Calculated properties

Compound  Symmetry  System  Theory  Result  measured
La3YIn4  No. 123  -  r2SCAN meta-GGA  a-axis lattice constant 3.873 angstrom; c lattice constant 15.89 angstrom  -
M'-type GdTaO4  -  carbon incorporated on the oxygen sublattice (CO) (3-fold site), dopant: C, 12.5%  DFT (PBEsol)  a-axis lattice constant 5.175 angstrom; unit cell dimension b 5.497 angstrom; c lattice constant 5.334 angstrom; ⟨d_NN⟩ at the dopant site 2.114 angstrom; relative change in volume per atom 1.214 %  -
LaTi2Zn9  No. 166  zirconium incorporated on the titanium sublattice (ZrTi), dopant: Zr, 12.5%  r2SCAN meta-GGA  a-axis lattice constant 5.211 angstrom; c lattice constant 25.00 angstrom; mean distance between the dopant and its 15 nearest neighbours 3.038 angstrom; relative change in volume per atom 0.713 %  -
Fe2Rh6B  No. 225  -  DFT (PBEsol)  a-axis lattice constant 7.731 angstrom; mass per unit volume 10.63 g/cm^3; mean distance to the closest neighbouring atom 2.167 angstrom; shortest interatomic distance 2.005 angstrom  -
C54 RuAl2  -  lead incorporated on the aluminum sublattice (PbAl), substituted fraction x = 1/32  r2SCAN meta-GGA  a-axis lattice constant 4.735 angstrom; unit cell dimension b 8.034 angstrom; c lattice constant 8.823 angstrom; mean distance between the dopant and its 10 nearest neighbours 2.755 angstrom; relative change in volume per atom 1.750 %  -
Co3Pd2  No. 194  indium incorporated on the palladium sublattice (InPd), dopant: In, 25%  r2SCAN meta-GGA  a-axis lattice constant 2.701 angstrom; mean distance between the dopant and its 12 nearest neighbours 2.753 angstrom; relative change in volume per atom 5.091 %  -
Hg2OCl  No. 2  -  r2SCAN meta-GGA  a-axis lattice constant 5.957 angstrom; unit cell dimension b 6.713 angstrom; c lattice constant 9.610 angstrom  -
Ru2Si  No. 62  cadmium incorporated on the ruthenium sublattice (CdRu) (site 2 of 2), substituted fraction x = 1/16  r2SCAN meta-GGA  a-axis lattice constant 5.339 angstrom; unit cell dimension b 3.988 angstrom; c lattice constant 7.469 angstrom; mean distance between the dopant and its 13 nearest neighbours 2.777 angstrom; relative change in volume per atom 2.042 %  -
L12 Au3Cu  -  aluminum incorporated on the copper sublattice (AlCu), substituted fraction x = 1/8  r2SCAN meta-GGA  a-axis lattice constant 4.017 angstrom; mean distance between the dopant and its 12 nearest neighbours 2.844 angstrom; relative change in volume per atom 0.418 %  -
Cu3BiSe4  No. 121  tungsten incorporated on the bismuth sublattice (WBi), substituted fraction x = 1/4  r2SCAN meta-GGA  a-axis lattice constant 5.665 angstrom; c lattice constant 11.43 angstrom; mean distance between the dopant and its 4 nearest neighbours 2.374 angstrom; relative change in volume per atom -1.855 %  -
Y5InSe4  No. 87  -  r2SCAN meta-GGA  a-axis lattice constant 9.287 angstrom; c lattice constant 5.859 angstrom  -
Bi3Te2S  No. 164  -  r2SCAN+rVV10  a-axis lattice constant 4.327 angstrom; c lattice constant 23.75 angstrom  a = 4.316, c = 23.43 Å (X-ray diffraction)
TiTaC2  No. 141  -  r2SCAN meta-GGA  a-axis lattice constant 4.400 angstrom; c lattice constant 8.799 angstrom  -
K2Cu2GeS4  No. 13  calcium incorporated on the potassium sublattice (CaK) (site 2 of 2), substituted fraction x = 1/8  r2SCAN meta-GGA  a-axis lattice constant 7.089 angstrom; unit cell dimension b 5.292 angstrom; c lattice constant 11.15 angstrom; mean distance between the dopant and its 18 nearest neighbours 3.538 angstrom; relative change in volume per atom -1.217 %  -
ZnTaNO2  No. 140  -  HSE06 hybrid DFT  a-axis lattice constant 5.311 angstrom; c lattice constant 8.045 angstrom; mass per unit volume 8.556 g/cm^3; mean distance to the closest neighbouring atom 2.066 angstrom; mean separation ⟨d⟩ between zinc and its 8 closest neighbors 2.505 angstrom  -
Ni2AgAl3  P4/mmm  -  r2SCAN meta-GGA  a-axis lattice constant 2.871 angstrom; c lattice constant 9.598 angstrom; mass per unit volume 6.426 g/cm^3; mean distance to the closest neighbouring atom 2.527 angstrom; shortest interatomic distance 2.461 angstrom  -
BaSr2Hf3O9  P4/mmm  Y substituting for Hf (site 1 of 2), 1 in 6  r2SCAN meta-GGA  a-axis lattice constant 4.173 angstrom; c lattice constant 12.56 angstrom; mean distance between the dopant and its 6 nearest neighbours 2.179 angstrom; relative change in volume per atom 2.884 %  -
4H-NbSe2  P-6m2  -  r2SCAN+D3(BJ)  a-axis lattice constant 3.458 angstrom; c lattice constant 25.24 angstrom  a = 3.44, c = 25.24 Å (4-layer polytype, refined powder X-ray diffraction)
La2SnI2  No. 166  -  r2SCAN+D3(BJ)  a-axis lattice constant 4.626 angstrom; c lattice constant 32.67 angstrom  -
Ba2CaAg2S4  No. 12  -  DFT (PBEsol)  a-axis lattice constant 15.09 angstrom; unit cell dimension b 4.045 angstrom; c lattice constant 7.414 angstrom  -
Y5TeSe5  No. 12  -  r2SCAN meta-GGA  a-axis lattice constant 12.98 angstrom; unit cell dimension b 5.831 angstrom; c lattice constant 8.240 angstrom; mass per unit volume 5.415 g/cm^3; mean distance to the closest neighbouring atom 2.863 angstrom; conventional unit cell angle β 108.1 degrees  -
Ca2Zn3In  No. 8  mercury incorporated on the indium sublattice (HgIn), substituted fraction x = 1/4  r2SCAN meta-GGA  a-axis lattice constant 10.70 angstrom; unit cell dimension b 4.588 angstrom; c lattice constant 7.386 angstrom; mean distance between the dopant and its 10 nearest neighbours 3.049 angstrom; relative change in volume per atom -0.566 %  -
PtCu3  Pm-3m  As substituting for Cu, 1 in 24  r2SCAN meta-GGA  a-axis lattice constant 3.695 angstrom; mean distance between the dopant and its 12 nearest neighbours 2.647 angstrom; relative change in volume per atom 0.951 %  -
corundum-type In2O3  -  selenium incorporated on the oxygen sublattice (SeO), substituted fraction x = 1/24  r2SCAN meta-GGA  a-axis lattice constant 5.566 angstrom; c lattice constant 14.77 angstrom; mean distance between the dopant and its 4 nearest neighbours 2.493 angstrom; relative change in volume per atom 3.591 %  -